When Nb2MoRu4Ag in P4/mmm (-3% (001) biaxial strain) is calculated with PBEsol, the cell volume per atom is 14.9 Å3/atom.
When Ag3In2Sn3 in R-3m is calculated with r2SCAN, the calculated density is 8.153 g/cm³.
We ran HSE06 on PtCuAl2 in Cmme and found that its cell volume per atom is 13.8 Å3/atom.
When CsHgScCl6 in P312 is calculated with r2SCAN, the electron effective mass m* is 1.10 mₑ.
When In2Al4N5P in P3m1 is calculated with vdW-DF3-opt2, the DOS near EF (about ±0.4 eV) is 0.052 states/eV per atom.
When NaGaTe2 in P-4m2 (+1% biaxial strain in (001), no Poisson relaxation) is calculated with PET-OMat-S (machine-learned potential), the energy difference ΔE with respect to the unstrained lattice is 1.219 meV per atom and the direction-averaged in-plane stress σip (positive for tension) is 0.537 GPa.
When LaAuO2 in P2/c is calculated with optPBE-vdW, the ΔEf is -2.35 eV/atom.
We ran PBEsol on Mg5ZnS4Te2 in P3m1 and found that its ΔEf is -1.05 eV/atom.
When CsY5S8 in C2/m (-1.2% (001) biaxial strain) is calculated with PET-OMat-S (machine-learned potential), the energy difference ΔE with respect to the unstrained lattice is 2.400 meV per atom and the direction-averaged in-plane stress σip (positive for tension) is -1.166 GPa.
When Cu4Ge2TeSSe4 in Cm is calculated with HSE06, the shortest bond length from Te to its first coordination sphere is 2.541 Å and the longest Te–X distance (X = first-shell neighbor) is 2.644 Å.
We ran r2SCAN on TlBiF6 in R-3 and found that its electron effective mass m* is 1.62 mₑ.
When a sheet of Ge3TeSeS4 (on the lattice of Sn3TeSeS4) is calculated with r2SCAN (remark: doubtful), the valence band maximum below the vacuum level is 6.33 eV.
When Hg3SeTe2 in I-4m2 is calculated with PET-OMat-S (machine-learned potential) (remark: without LO-TO splitting), the highest phonon wavenumber at q = 0 (without LO–TO splitting) is 138 cm⁻¹.
Measurements on Bi12TiO20 (I23) find a band gap of 3.1 eV (optical absorption edge). When Bi12TiO20 in I23 is calculated with GW (G0W0@PBEsol), the calculated energy band gap is 3.21 eV.
We ran GW (G0W0@PBEsol) on CaZnOTe in P63mc and found that its calculated minimum direct band gap is 2.615 eV.
When InPbSb in P63mc (with the lattice vectors of InSnSb) is calculated with r2SCAN, the calculated energy band gap is 0.00 eV.
We ran PBEsol on Ni2AuSn in Amm2 and found that its DOS near EF (about ±0.2 eV) is 0.676 states/eV per atom.
We ran LDA on Ba2Mg6Si2Ge in Cm and found that its calculated energy band gap is 0.00 eV.
We ran TASK on CH6N4O4 in P21/c (at a pressure of 6 GPa) and found that its calculated minimum direct band gap is 2.451 eV.
When ordered Hf0.75Zr0.25S2 in R-3m is calculated with PET-OMat-S+D3(BJ) (machine-learned potential), the cell volume per atom is 22.1 Å3/atom.
We ran r2SCAN on Sn2ZrO4 in P42/mbc and found that its GH is 19.26 GPa, its Young's modulus E in the Hill approximation is 52.37 GPa, its elastic constant C11 is 67.76 GPa, its elastic constant C12 is 64.48 GPa and its elastic constant C13 is 33.55 GPa.
We ran PBEsol+DMFT on VSn2SSe5 in P3m1 (with the lattice vectors of TaSn2SSe5) and found that its calculated energy band gap is 0.00 eV.
In experiments on AgInS2 (R-3m) at ambient pressure, the volume is 19.76 Å³/atom (diffraction). We ran PET-MAD-S 1.6 (machine-learned potential) on AgInS2 in R-3m (at a pressure of 16 GPa) and found that its cell volume per atom is 17.2 Å3/atom.
We ran r2SCAN+D3(BJ)+SOC on CI3F3Si in C2/m (at a pressure of 3 GPa) and found that its cell volume per atom is 23.5 Å3/atom.
We ran PBEsol on RuAgF6 in R-3 and found that its cell volume per atom is 14.7 Å3/atom.
We ran r2SCAN on Zr3Ti3Sn2Si in P-62m and found that its cell volume per atom is 19.8 Å3/atom.
We ran MACE-MPA-0 (machine-learned potential) on Sr2CaSn3O9 in Pm and found that its ΔEf is -2.38 eV/atom.
When GaAl3PSb3 in R3m is calculated with PET-OMAD-S (machine-learned potential), the cell volume per atom is 26.8 Å3/atom.
We ran r2SCAN+rVV10 on CdPb3Zn4Se8 in P3m1 and found that its ΔEf is -0.61 eV/atom.
Experiment gives unstrained CuInO2 (R-3m) a volume of 13.60 Å³/atom (diffraction). When 3R-CuInO2 ([1-100] axis strained uniaxially by -1%) is calculated with PBEsol, the cell volume per atom is 13.6 Å3/atom.
We ran PBEsol on Mn2Fe3Pt2Ni in Pmm2 (at a pressure of 3 GPa) (remark: not the ground state; doubtful: it relaxed to a cell whose proportions differ from the given one's by over 8%) and found that its total magnetic moment per atom is 0.88 Bohr magnetons per atom.
We ran PBEsol on NiAg2CuO4 in P2/m (-1% (001) biaxial strain) and found that its total magnetic moment per atom is 0.10 Bohr magnetons per atom.